First-principles data

Fe2Pt3Pd3 (P4mm), +1.6% biaxial strain in the (001) plane by PBEsol -> unit cell dimension a 3.901 Å, length of lattice vector c 7.525 Å, density 14.73 g cm⁻³, mean nearest-neighbour distance 2.703 Å, minimum first-shell distance around Pd 2.699 Å, longest Pd–neighbour distance in the first coordination sphere 2.759 Å
Cl2Sb2ScTa (P2/m), 4 GPa by PBE+D3(BJ) -> unit cell dimension a 6.309 Å, lattice parameter b 3.087 Å, length of lattice vector c 6.552 Å, density 7.050 g cm⁻³, mean nearest-neighbour distance 2.610 Å, minimum first-shell distance around Cl 2.497 Å
GeMg3 (P6_3/m) by PBEsol -> unit cell dimension a 6.402 Å, length of lattice vector c 4.590 Å, density 2.967 g cm⁻³, mean nearest-neighbour distance 2.787 Å
ZrTiV2Si4 (Pmm2) by r2SCAN -> unit cell dimension a 3.536 Å, lattice parameter b 7.257 Å, length of lattice vector c 4.665 Å, density 4.901 g cm⁻³, mean nearest-neighbour distance 2.515 Å
CdMgO3Sn (P4mm), 2 GPa by PBE+D3(BJ) -> unit cell dimension a 3.942 Å, length of lattice vector c 10.55 Å, density 6.147 g cm⁻³, mean nearest-neighbour distance 2.117 Å, minimum first-shell distance around O 1.974 Å, longest O–neighbour distance in the first coordination sphere 2.290 Å
Cu2InO4Sc (C2/m) by LDA -> unit cell dimension a 11.48 Å, lattice parameter b 3.223 Å, length of lattice vector c 5.609 Å, density 5.691 g cm⁻³, mean nearest-neighbour distance 1.881 Å, conventional-cell β 99.48 degrees
Ge7Si4Sn3 (R3m), (0001)-plane biaxial strain: +0.5% by PBE -> unit cell dimension a 4.165 Å, length of lattice vector c 71.06 Å, density 4.558 g cm⁻³, mean nearest-neighbour distance 2.480 Å, minimum first-shell distance around Ge 2.413 Å, longest Ge–neighbour distance in the first coordination sphere 2.685 Å
BrHgI (P-4m2) by PBE+D3(BJ) -> unit cell dimension a 4.334 Å, length of lattice vector c 11.69 Å, density 6.159 g cm⁻³, mean nearest-neighbour distance 2.754 Å
Ge3Ru2 (P-4c2), (001)-plane biaxial strain: +0.75% by r2SCAN -> unit cell dimension a 5.782 Å, length of lattice vector c 9.216 Å, density 9.054 g cm⁻³, mean nearest-neighbour distance 2.420 Å, minimum first-shell distance around Ru 2.395 Å, longest Ru–neighbour distance in the first coordination sphere 2.707 Å [expt.: unstrained Ge3Ru2 (orthorhombic Ge3Ru2 type, Pbcn): density = 9.23 g/cm³ (X-ray density); unstrained Ge3Ru2 (tetragonal Ru2Si3 type, P-4c2): a = 5.709 Å (x-ray diffraction)]
AlInN5Sc3 (R3m), -2% uniaxial deformation along [1-100] by PBE -> unit cell dimension a 3.136 Å, length of lattice vector c 38.63 Å, density 5.180 g cm⁻³, mean nearest-neighbour distance 2.183 Å, minimum first-shell distance around Sc 2.206 Å, longest Sc–neighbour distance in the first coordination sphere 2.261 Å
hcp Li (P6_3/mmc), (11-20)-plane biaxial strain: +3.6% by PBEsol -> unit cell dimension a 3.125 Å, length of lattice vector c 5.168 Å, density 0.544 g cm⁻³, mean nearest-neighbour distance 2.985 Å, minimum first-shell distance around Li 2.985 Å, longest Li–neighbour distance in the first coordination sphere 3.158 Å [expt.: unstrained Li (alpha, hcp (Mg type), P63/mmc): a = 3.111 Å (below 72 K); unstrained Li (hcp, P63/mmc): density = 0.544 g/cm³ (78 K, X-ray diffraction)]
Ga2In2SSe3 (P3m1), (0001)-plane biaxial strain: +1.2% by PBE+D3(BJ) -> unit cell dimension a 3.897 Å, length of lattice vector c 16.14 Å, density 4.991 g cm⁻³, mean nearest-neighbour distance 2.546 Å, minimum first-shell distance around S 2.437 Å, longest S–neighbour distance in the first coordination sphere 2.437 Å
Ba2O9SrTi3 (Pm) by PBEsol -> unit cell dimension a 3.969 Å, lattice parameter b 3.931 Å, length of lattice vector c 11.90 Å, density 5.812 g cm⁻³, mean nearest-neighbour distance 2.061 Å, conventional-cell β 90.17 degrees
CdHgSTe (P4/mmm), 4.5 GPa by PBEsol -> unit cell dimension a 3.976 Å, length of lattice vector c 5.702 Å, density 8.706 g cm⁻³, mean nearest-neighbour distance 2.812 Å, minimum first-shell distance around Hg 2.812 Å, longest Hg–neighbour distance in the first coordination sphere 2.851 Å
Co4NiPd3 (Amm2), (001)-plane biaxial strain: -1% by PBEsol -> unit cell dimension a 2.582 Å, lattice parameter b 14.20 Å, length of lattice vector c 5.233 Å, density 10.62 g cm⁻³, mean nearest-neighbour distance 2.482 Å, minimum first-shell distance around Pd 2.455 Å
GeSn (P3m1), (0001)-plane biaxial strain: +2.4% by PBEsol -> unit cell dimension a 4.412 Å, length of lattice vector c 14.05 Å, density 5.366 g cm⁻³, mean nearest-neighbour distance 2.631 Å, minimum first-shell distance around Sn 2.652 Å, longest Sn–neighbour distance in the first coordination sphere 2.811 Å
WMoN2 (Imm2), +2.4% biaxial strain in the (001) plane by PBE -> unit cell dimension a 2.940 Å, lattice parameter b 5.888 Å, length of lattice vector c 4.897 Å, density 12.06 g cm⁻³, mean nearest-neighbour distance 2.184 Å, minimum first-shell distance around W 2.207 Å
CNbSiTi (P4/mmm) by PBE -> unit cell dimension a 3.346 Å, length of lattice vector c 4.893 Å, density 5.482 g cm⁻³, mean nearest-neighbour distance 2.366 Å, minimum first-shell distance around Si 2.366 Å, longest Si–neighbour distance in the first coordination sphere 2.447 Å
La3NbO7 (Cmcm), -3% uniaxial strain along [100] by PBE -> unit cell dimension a 10.86 Å, lattice parameter b 7.724 Å, length of lattice vector c 7.906 Å, density 6.228 g cm⁻³, mean nearest-neighbour distance 2.163 Å, minimum first-shell distance around La 2.340 Å [expt.: La3NbO7 (Cmcm): a = 11.167, b = 7.629, c = 7.753 Å (diffraction, on the paper's own axes)]
GeN2Sn (I-42d) by PBEsol -> unit cell dimension a 5.554 Å, length of lattice vector c 7.353 Å, density 6.425 g cm⁻³, mean nearest-neighbour distance 2.039 Å
N6Nb3Ti2V (P3m1), (0001)-plane biaxial strain: +1% by PBEsol -> unit cell dimension a 3.035 Å, length of lattice vector c 14.83 Å, density 7.151 g cm⁻³, mean nearest-neighbour distance 2.130 Å, minimum first-shell distance around V 2.083 Å, longest V–neighbour distance in the first coordination sphere 2.088 Å
HfPtS4 (P2/m) by PBE+D3(BJ) -> unit cell dimension a 5.634 Å, lattice parameter b 3.590 Å, length of lattice vector c 5.862 Å, density 7.035 g cm⁻³, mean nearest-neighbour distance 2.441 Å, conventional-cell β 92.29 degrees
CrFeHgZn (P4mm), 2 GPa by PBEsol (remark: not the ground state) -> unit cell dimension a 3.089 Å, length of lattice vector c 6.058 Å, density 10.74 g cm⁻³, mean nearest-neighbour distance 2.600 Å, minimum first-shell distance around Fe 2.528 Å, longest Fe–neighbour distance in the first coordination sphere 2.749 Å
MnFePtNi (Pmm2), -1.5% biaxial strain in the (001) plane by PBE -> unit cell dimension a 2.687 Å, lattice parameter b 3.531 Å, length of lattice vector c 5.477 Å, density 11.65 g cm⁻³, mean nearest-neighbour distance 2.584 Å, minimum first-shell distance around Mn 2.595 Å